Si₂CGe (No. 156) | r2SCAN | mean density of states in a window of roughly ±0.4 eV centred on EF 0.212 states/eV per atom
Mo (No. 229) | PBE | mean density of states in a window of roughly ±0.4 eV centred on EF 0.674 states/eV per atom | G_VRH 112.5 GPa | VRH-averaged elastic modulus E 294.9 GPa | elastic constant C11 457.8 GPa | elastic constant C12 161.6 GPa | elastic constant C44 93.44 GPa; vs expt.: shear modulus = 116 GPa (bcc), Young's modulus = 324 GPa (bcc), C11 = 464.8 GPa (298 K, ultrasonic pulse superposition), C12 = 163 GPa (body-centered cubic, quoted earlier experiment), C44 = 110 GPa (single crystal, 293 K, ultrasonic)
ordered Si₀.₅Ge₀.₁₂₅Sn₀.₃₇₅ (No. 3) | PBE | mean density of states in a window of roughly ±0.4 eV centred on EF 0.074 states/eV per atom
IrPtNi2Si4 (Pm), Pd substituting for Ni (site 2 of 2), under -1% of biaxial strain in the (100) plane (on the ordered crystal's own axes), 25% Pd | PBEsol | mean density of states in a window of roughly ±0.4 eV centred on EF 0.273 states/eV per atom
MoAs (No. 194), neutral v_Mo center (site 2 of 2), 32-atom cell | r2SCAN | mean density of states in a window of roughly ±0.4 eV centred on EF 0.460 states/eV per atom
Ge₅Si₂C (No. 156), In_Ge center (site 4 of 5), 5% In | PBEsol | mean density of states in a window of roughly ±0.4 eV centred on EF 0.137 states/eV per atom
Ga4PAs2Sb (P3m1), neutral P vacancy, 32-atom cell | PBE | mean density of states in a window of roughly ±0.4 eV centred on EF 0.113 states/eV per atom
NaSn2 (C2/m) | PBE | mean density of states in a window of roughly ±0.4 eV centred on EF 0.181 states/eV per atom
TiCrP (No. 189) | r²SCAN+rVV10 | mean density of states in a window of roughly ±0.4 eV centred on EF 0.573 states/eV per atom
delta′-Ti2N (I41/amd) | vdW-DF-cx | mean density of states in a window of roughly ±0.4 eV centred on EF 0.500 states/eV per atom
pyrite-type AuSb₂, Bi_Sb center, 6.25% Bi | SCAN | mean density of states in a window of roughly ±0.4 eV centred on EF 0.412 states/eV per atom
ordered PtGe₀.₅Si₀.₅ (No. 6), Pd_Pt center (site 2 of 8), 1 in 16 | r2SCAN | mean density of states in a window of roughly ±0.4 eV centred on EF 0.242 states/eV per atom